DFT results

HSE06 gives the (11-20) CaHSBr surface (space group P63mc, #186) (film 8.7 angstroms in thickness) an electron affinity of 2.05 eV.

MGGAC predicts that Pb substituting for Al in K2AlH5 (space group P4/mmm) (1 in 4) has a total magnetization of the cell of 0.963 Bohr magnetons and a highest spin moment of any atom of 0.207 Bohr magnetons.

r2SCAN+SOC predicts that the (010) SrSn2Te3 surface (space group C2/m, #12) (film 20.5 angstroms in thickness) has a surface formation energy of 0.44 J/m².

PBEsol predicts that the (100) Sr2Pt2In surface (space group C2/c, #15) (film 19.9 angstroms in thickness) has a workfunction of 2.92 eV.

optB88-vdW predicts that a W dopant on a Hf site (WHf) in HfMoN2 (space group P-6m2, #187) (25% W substitution) has a density of states N(E) averaged over approximately EF ± 0.4 eV of 0.450 states/eV per atom.

r2SCAN predicts that HfTiNi (space group Pnma, #62) has a unit-cell edge length a of 6.378 Å, a b-axis lattice constant of 4.209 Å, a length of lattice vector c of 7.350 Å, a ρ of 9.595 g/cm³, an average nearest-neighbor distance ⟨dNN⟩ of 2.451 Å and an avg. distance from Ni to its 9 NNs of 2.697 Å.

HSE12+SOC gives the (11-20) Ba2PI surface (space group R-3m, #166) (film 4.7 angstroms in thickness) a calculated bandgap of 2.20 eV.

r2SCAN predicts that a neutral missing La atom (VLa) in La2ZrRh4Sb3 (space group P-4m2, #115) (supercell of 30 atoms) has a density of states N(E) averaged over approximately EF ± 0.4 eV of 0.684 states/eV per atom.

vdW-DF2 gives a N dopant on a Se site (NSe) in AgIn5S4Se4 (space group P-42m, #111) (1 out of 8) a total magnetization of the cell of 0.966 Bohr magnetons and a highest spin moment of any atom of 0.431 Bohr magnetons.

TPSS gives a Si dopant on a vanadium site (Si_{V}) in Na3VO3S (space group R3c, #161) (1 out of 4) a total magnetization of the cell of 1 Bohr magnetons and a highest spin moment of any atom of 0.269 Bohr magnetons.

r2SCAN gives a Fe dopant on a Ni site (Fe_{Ni}) (site 2 of 2) in kagome-staircase nickel orthovanadate (1 out of 6) a calculated maximum gap around the Fermi energy of 1.247 eV and a calculated HOMO-LUMO gap of 0.066 eV. Experiment gives undoped Ni3V2O8 (Kagome staircase, Cmce) a band gap of 2.29 eV (single crystal, 300 K, optical absorption).

r2SCAN gives the (10-11) RuIr3 surface (space group P63/mmc, #194) (film 9.6 angstroms in thickness) an average nearest-neighbor distance ⟨dNN⟩ of 2.610 Å, a slab thickness between the outermost nuclei of 8.766 Å and a shortest interatomic distance of 2.533 Å.